First-principles data

Na6Cu3ZrTi2O12 (space group C2/m) by DFT-r2SCAN => bulk elastic modulus 107 GPa
Cl2 Ga1 Hf2 In1 N2 (space group No. 147) by r²SCAN+rVV10 => bulk elastic modulus 48 GPa
intermetallic LaSn3 (space group No. 63) by DFT (LDA) => bulk elastic modulus 64 GPa; vs expt.: LaSn3 (Pm-3m): bulk modulus 51.5 GPa (295 K, from elastic constants of the neutron phonon dispersion)
rubidium copper selenide (RbCuSe4) (space group No. 19) by r²SCAN+rVV10 => bulk elastic modulus 21 GPa
YInAl (space group P63/mmc) by DFT-r2SCAN => bulk elastic modulus 70 GPa
B2 S4 Zn1 (space group No. 82) by r²SCAN+rVV10 => bulk elastic modulus 91 GPa
CsCl-type HfCo by DFT-PBEsol => bulk elastic modulus 153 GPa
manganese zirconium chloride (MnZr2Cl6) (space group No. 164) by r²SCAN+U+rVV10 => bulk elastic modulus 34 GPa
Bi1 Mn1 O6 Sb1 (space group No. 149) by r²SCAN+rVV10 => bulk elastic modulus 159 GPa
CaTiO3 (space group R-3) by r²SCAN+U => bulk elastic modulus 151 GPa; vs expt.: CaTiO3 (Pnma): bulk modulus 171 GPa (high-pressure diffraction)
intermetallic Sc3Pd7Au2 (space group No. 65) by r²SCAN+rVV10 => bulk elastic modulus 169 GPa
thallium zinc telluride (Tl2Zn3Te4) (space group No. 164) by DFT-r2SCAN => bulk elastic modulus 31 GPa
rubidium nickel oxide (Rb2Ni3O7) (space group No. 2) by r²SCAN+U+rVV10 => bulk elastic modulus 86 GPa
RbPrSe4 (space group I4/mcm) by r²SCAN+rVV10 => bulk elastic modulus 37 GPa
magnesium hafnium sulfide (Mg4HfS6) (space group No. 12) by DFT-r2SCAN => bulk elastic modulus 68 GPa
Cu2AuVSe4 (space group P-3m1) by DFT-r2SCAN => bulk elastic modulus 69 GPa
lithium magnesium aluminum phosphide (Li5Mg2AlP4) (space group No. 121) by DFT-r2SCAN => bulk elastic modulus 55 GPa
manganese cobalt boride (Mn2CoB) (space group No. 62) by DFT-r2SCAN => bulk elastic modulus 126 GPa
thallium barium tin telluride (Tl2BaSnTe4) (space group No. 122) by r²SCAN+rVV10 => bulk elastic modulus 27 GPa
Y2Fe3Co (space group R-3m) by DFT-r2SCAN => bulk elastic modulus 105 GPa
Sc2B2Se (space group P-6m2) by DFT-r2SCAN => bulk elastic modulus 141 GPa
BaBiO3 (space group Pm-3m) by r²SCAN+rVV10 => bulk elastic modulus 127 GPa; vs expt.: BaBiO3 (C2/m): bulk modulus 157 GPa (high-pressure X-ray diffraction)
platinum telluride (PtTe) (space group No. 164) by r²SCAN+D4 => bulk elastic modulus 58 GPa
intermetallic Ca4GaSn3 (space group No. 25) by DFT-r2SCAN => bulk elastic modulus 42 GPa